Q: What does r²SCAN+D3(BJ) give for NbS2 (R-3m, #166)?
A: The a-axis length is 3.366 Å, the unit-cell parameter c is 18.07 Å, the ρ is 4.412 g/cc, the average nearest-neighbor distance ⟨dNN⟩ is 2.471 Å and the average distance between S and its 3 nearest neighbours is 2.471 Å.
As measured, NbS2 (rhombohedral, R3m) has a density of 4.4 g/cm³ (298 K).

Task: estimate the HSE06 result for AlS (I4/mmm, #139).
Answer: a-axis length 3.629 Å, unit-cell parameter c 10.47 Å, ρ 2.845 g/cc, average nearest-neighbor distance ⟨dNN⟩ 2.332 Å and average distance between S and its 5 nearest neighbours 2.536 Å

Task: estimate the r²SCAN result for CrMnO4 (Cmcm, #63) (remark: not the ground state).
Answer: a-axis length 5.560 Å, lattice parameter b 8.208 Å, unit-cell parameter c 6.400 Å, ρ 3.887 g/cc, average nearest-neighbor distance ⟨dNN⟩ 1.716 Å and average distance between Cr and its 4 nearest neighbours 1.665 Å
When CrMnO4 (Cmcm) is measured, a = 5.588, b = 8.457, c = 6.521 Å (298 K, diffraction, on the paper's own axes).

Task: estimate the r²SCAN result for LuScMn2Ru2Si4 (C222).
Answer: a-axis length 5.525 Å, lattice parameter b 10.19 Å, unit-cell parameter c 5.525 Å, ρ 6.878 g/cc, average nearest-neighbor distance ⟨dNN⟩ 2.500 Å and average distance between Si and its 5 nearest neighbours 2.380 Å

Task: estimate the r²SCAN result for wurtzite GaAs (P6_3mc, #186).
Answer: a-axis length 3.993 Å, unit-cell parameter c 6.589 Å, ρ 5.279 g/cc, average nearest-neighbor distance ⟨dNN⟩ 2.451 Å and average distance between As and its 4 nearest neighbours 2.454 Å
In experiments on GaAs (P63mc), a = 3.989, c = 6.564 Å (powder). In experiments on GaAs (zincblende, F-43m), the density is 5.316 g/cm³ (300 K).

Q: What does r²SCAN give for A15 Nb3Sn (Pm-3n)?
A: The a-axis length is 5.302 Å, the ρ is 8.857 g/cc, the average nearest-neighbor distance ⟨dNN⟩ is 2.729 Å and the average distance between Sn and its 12 nearest neighbours is 2.964 Å.
Measurements on it find a = 5.295 Å (A15, single crystal, as-grown) and a density of 8.95 g/cm³ (Cr3Si type).

Q: What does r²SCAN give for Ir2SnPb (P-6m2, #187)?
A: The a-axis length is 4.059 Å, the unit-cell parameter c is 5.690 Å, the ρ is 14.53 g/cc, the average nearest-neighbor distance ⟨dNN⟩ is 2.728 Å and the average distance between Pb and its 6 nearest neighbours is 2.768 Å.

Task: estimate the r²SCAN result for VIr3 (Pm-3m).
Answer: a-axis length 3.809 Å, ρ 18.85 g/cc, average nearest-neighbor distance ⟨dNN⟩ 2.694 Å and average distance between Ir and its 12 nearest neighbours 2.694 Å
In the lab, it shows a = 3.812 Å (L1_2).

Q: What does r²SCAN give for Ti3Si (Pmmn, #59)?
A: The a-axis length is 4.478 Å, the lattice parameter b is 5.400 Å, the unit-cell parameter c is 5.117 Å, the ρ is 4.609 g/cc, the average nearest-neighbor distance ⟨dNN⟩ is 2.682 Å and the average distance between Ti and its 12 nearest neighbours is 2.811 Å.

Task: estimate the r²SCAN result for Sc2CuAl3 (P3m1, #156).
Answer: a-axis length 4.376 Å, unit-cell parameter c 6.381 Å, ρ 3.678 g/cc, average nearest-neighbor distance ⟨dNN⟩ 2.662 Å and average distance between Sc and its 14 nearest neighbours 3.020 Å

Task: estimate the r²SCAN result for AgCu2I4 (P-42m, #111).
Answer: a-axis length 5.988 Å, unit-cell parameter c 6.354 Å, ρ 5.413 g/cc, average nearest-neighbor distance ⟨dNN⟩ 2.621 Å and average distance between I and its 3 nearest neighbours 2.659 Å

Q: What does r²SCAN+D3(BJ) give for a free-standing 2D crystal of TaSe2 (180°-twisted bilayer, Se-on-Se stacking)?
A: The a-axis length is 3.487 Å, the average nearest-neighbor distance ⟨dNN⟩ is 2.591 Å, the thickness excluding van der Waals radii is 10.12 Å and the vertical separation of the two layer centers is 6.857 Å.

Task: estimate the r²SCAN+D3(BJ) result for BiSeI (P6_3mc, #186).
Answer: a-axis length 4.215 Å, unit-cell parameter c 13.58 Å, ρ 6.593 g/cc, average nearest-neighbor distance ⟨dNN⟩ 2.985 Å and average distance between I and its 3 nearest neighbours 3.243 Å
As measured, BiSeI (Pnma) has a density of 7.16 g/cm³ (298 K, X-ray).

Q: What does r²SCAN give for WRh2 (Cmcm)?
A: The a-axis length is 2.759 Å, the lattice parameter b is 14.21 Å, the unit-cell parameter c is 4.384 Å, the ρ is 15.06 g/cc, the average nearest-neighbor distance ⟨dNN⟩ is 2.698 Å and the average distance between Rh and its 12 nearest neighbours is 2.727 Å.

Q: What does r²SCAN give for HfZrNi2Ge4 (P4mm, #99)?
A: The a-axis length is 3.795 Å, the unit-cell parameter c is 8.872 Å, the ρ is 8.805 g/cc, the average nearest-neighbor distance ⟨dNN⟩ is 2.557 Å and the average distance between Ge and its 4 nearest neighbours is 2.525 Å.

Task: estimate the rev-vdW-DF2 result for a free-standing 2D crystal of PbZnSe2 (parallel bilayer, Se-on-Se stacking).
Answer: a-axis length 4.033 Å, average nearest-neighbor distance ⟨dNN⟩ 2.585 Å, thickness excluding van der Waals radii 12.81 Å and vertical separation of the two layer centers 7.864 Å

Task: estimate the r²SCAN result for L12 Pd3Sn (Pm-3m).
Answer: a-axis length 4.001 Å, ρ 11.35 g/cc, average nearest-neighbor distance ⟨dNN⟩ 2.829 Å and average distance between Sn and its 12 nearest neighbours 2.829 Å
As measured, it has a = 3.974 Å (polycrystal, powder XRD).

Task: estimate the r²SCAN result for CV2 (P-3m1, #164).
Answer: a-axis length 2.880 Å, unit-cell parameter c 4.503 Å, ρ 5.847 g/cc, average nearest-neighbor distance ⟨dNN⟩ 2.021 Å and average distance between V and its 3 nearest neighbours 2.021 Å
As measured, it has a = 2.9, c = 4.587 Å (Mo2C type) and a density of 5.75 g/cm³ (Mo2C type, x-ray).

Q: What does r²SCAN give for Mo2IrCo (P4/mmm, #123)?
A: The a-axis length is 3.797 Å, the unit-cell parameter c is 3.836 Å, the ρ is 13.30 g/cc, the average nearest-neighbor distance ⟨dNN⟩ is 2.685 Å and the average distance between Mo and its 12 nearest neighbours is 2.694 Å.

Task: estimate the r²SCAN result for RhPt2 (I4/mmm, #139).
Answer: a-axis length 2.757 Å, unit-cell parameter c 11.70 Å, ρ 18.42 g/cc, average nearest-neighbor distance ⟨dNN⟩ 2.728 Å and average distance between Rh and its 12 nearest neighbours 2.738 Å

Q: What does r²SCAN give for CdHfPd2 (Fm-3m)?
A: The a-axis length is 6.516 Å, the ρ is 12.10 g/cc, the average nearest-neighbor distance ⟨dNN⟩ is 2.821 Å and the average distance between Hf and its 8 nearest neighbours is 2.821 Å.

Q: What does HSE06+D3 give for a free-standing 2D crystal of GeP (untwisted bilayer, P over a subsurface P site of the other layer)?
A: The a-axis length is 3.617 Å, the average nearest-neighbor distance ⟨dNN⟩ is 2.333 Å, the thickness excluding van der Waals radii is 12.49 Å and the vertical separation of the two layer centers is 7.959 Å.

Task: estimate the r²SCAN result for HfTiCSi (Pm, #6).
Answer: a-axis length 4.830 Å, lattice parameter b 3.243 Å, unit-cell parameter c 7.281 Å, ρ 7.846 g/cc, average nearest-neighbor distance ⟨dNN⟩ 2.225 Å and conventional unit cell angle β 98.53 deg

Task: estimate the HSE06 result for Ge4N4SO (Cm).
Answer: a-axis length 5.752 Å, lattice parameter b 9.910 Å, unit-cell parameter c 5.106 Å, ρ 4.502 g/cc, average nearest-neighbor distance ⟨dNN⟩ 1.839 Å and conventional unit cell angle β 90.69 deg

Q: What does r²SCAN give for Ni2B (P63/mmc)?
A: The a-axis length is 2.576 Å, the unit-cell parameter c is 9.488 Å, the ρ is 7.811 g/cc, the average nearest-neighbor distance ⟨dNN⟩ is 1.999 Å and the average distance between B and its 6 nearest neighbours is 1.999 Å.
In experiments on Ni2B (I4/mcm), the density is 8.03 g/cm³ (X-ray).

Task: estimate the rev-vdW-DF2 result for 1T-HfSe2 (P-3m1, #164).
Answer: a-axis length 3.734 Å, unit-cell parameter c 6.171 Å, ρ 7.497 g/cc, average nearest-neighbor distance ⟨dNN⟩ 2.674 Å and average distance between Hf and its 6 nearest neighbours 2.674 Å
As measured, it has a = 3.748 Å (CdI2 type) and a density of 7.46 g/cm³.

Task: estimate the r²SCAN+D3(BJ) result for a free-standing 2D crystal of ordered GaTe0.5Se0.5.
Answer: a-axis length 3.916 Å, average nearest-neighbor distance ⟨dNN⟩ 2.497 Å and thickness excluding van der Waals radii 4.845 Å

Task: estimate the r²SCAN result for AuAl (P2_1/m, #11).
Answer: a-axis length 6.363 Å, lattice parameter b 3.358 Å, unit-cell parameter c 6.410 Å, ρ 10.87 g/cc, average nearest-neighbor distance ⟨dNN⟩ 2.600 Å and conventional unit cell angle β 92.69 deg
Experimentally, AuAl (P21/m) has a density of 11 g/cm³ (distorted MnP (B31) type, X-ray density, Guinier X-ray diffraction).

Q: What does r²SCAN give for TiB (Pnma, #62)?
A: The a-axis length is 6.111 Å, the lattice parameter b is 3.049 Å, the unit-cell parameter c is 4.562 Å, the ρ is 4.584 g/cc, the average nearest-neighbor distance ⟨dNN⟩ is 2.081 Å and the average distance between Ti and its 7 nearest neighbours is 2.385 Å.
Measurements on TiB (Pnma) find a = 6.14, c = 4.57 Å (polycrystal, Debye-Scherrer X-ray powder diffraction, on the paper's own axes) and a density of 4.57 g/cm³.

Task: estimate the r²SCAN result for WPt (Pmma, #51).
Answer: a-axis length 4.491 Å, lattice parameter b 2.741 Å, unit-cell parameter c 4.974 Å, ρ 20.55 g/cc, average nearest-neighbor distance ⟨dNN⟩ 2.741 Å and average distance between Pt and its 12 nearest neighbours 2.788 Å

Task: estimate the r²SCAN result for Zr3AlC (Pm-3m, #221).
Answer: a-axis length 4.519 Å, ρ 5.627 g/cc, average nearest-neighbor distance ⟨dNN⟩ 2.447 Å and average distance between C and its 6 nearest neighbours 2.259 Å

Task: estimate the r²SCAN result for omega-Ti.
Answer: a-axis length 4.570 Å, unit-cell parameter c 2.825 Å, ρ 4.667 g/cc, average nearest-neighbor distance ⟨dNN⟩ 2.701 Å and average distance between Ti and its 11 nearest neighbours 2.898 Å
Experimentally, it has a = 4.63, c = 2.81 Å (ω). Experimentally, Ti (P63/mmc) has a density of 4.5 g/cm³ (wire).